DFT results

compound, space group, case, lab value, theory, remark, result
MnNi6Hg, P-6m2, on the lattice of MnNi6Zn, -, r²SCAN-L, -, net magnetization 0.78 Bohr magnetons per atom
NbNiSi, No. 62, -, -, RPA@r²SCAN, -, ΔEf -0.69 eV atom⁻¹
BiInCl6, No. 148, -, -, RS-DDH, -, theoretical minimum vertical band gap 4.423 eV
ordered HgS0.5Te0.5, No. 122, -, -, DFT-LDA, -, "Voigt–Reuss–Hill shear modulus 14.89 GPa; VRH Young's modulus 41.33 GPa; stiffness matrix element C11 71.42 GPa; stiffness matrix element C33 73.14 GPa; stiffness matrix element C44 23.00 GPa; speed of sound (shear waves, polycrystal) 1.360 km s⁻¹"
C20H16Br2, P-1, -0.75% biaxial strain in the (001) plane, "unstrained C20H16Br2 (P-1): volume 10.60 Å³/atom (133 K, diffraction)", rVV10, -, atomic volume 10.1 Å³ per atom
BaAuAg, No. 12, -1.5% uniaxial strain along [100], -, r²SCAN, -, atomic volume 28.6 Å³ per atom
Ta4Ti3W, P4/mmm, -, -, PET-OMAD-S (machine-learned potential), -, atomic volume 16.8 Å³ per atom
MoSe2, No. 187, at 1 GPa, "MoSe2 (1H monolayer, P63/mmc): electron mass 0.8 m_e (monolayer, temperature dependence of Shubnikov-de Haas oscillation amplitude)", GFN1-xTB (tight binding), doubtful: it relaxed to a cell whose proportions differ from the given one's by over 8%, electron effective mass 0.95 mₑ
CuPt-ordered InP0.5As0.5, No. 160, -, -, WC, doubtful: it includes the strain energy of another functional's geometry, structural energy difference relative to the P3m1 form -6.50 meV atom⁻¹
nickelphosphide (Ni3P), -, -1.2% uniaxial strain along [001], -, r²SCAN, -, density of states N(E) averaged over approximately EF ± 0.4 eV 0.619 states/eV per atom; E_strain 0.851 meV atom⁻¹; σ_uniaxial (tensile > 0) -1.978 GPa
pyrite-type SiN2, -, +2.4% uniaxial strain along [001], -, DFT-LDA, doubtful, directional harmonic mean hole mass ⟨1/mh*⟩⁻¹ 0.713 mₑ
Co3Ni3Sn2, No. 160, -, -, r²SCAN, -, ΔEf 0.02 eV atom⁻¹
LiYO2, No. 129, on the lattice of LiBiO2, -, r²SCAN+D3(BJ), -, optical transition energy (median) 8.668 eV
CdPtPd2, No. 123, -, -, PBEsol+DMFT, -, largest long-lived d-shell local moment in the paramagnetic state 0.044 μ_B; maximum instantaneous local moment of a d shell 0.630 μ_B; quasi-particle mass in units of the bare band mass 1.036
LiZrRhSi, F-43m, -, -, DFT-LDA, -, ΔEf -0.87 eV atom⁻¹
ordered Cs0.5Rb0.5VN2, No. 216, -3.6% biaxial strain in the (001) plane, -, HSE, -, mass density 4.590 g cm⁻³; ⟨dNN⟩ 2.158 Å; minimum first-shell distance around Cs 3.322 Å; maximum distance from Cs to its first-shell neighbors 3.541 Å; ε⊥ (normal to the (001) plane) 4.588 %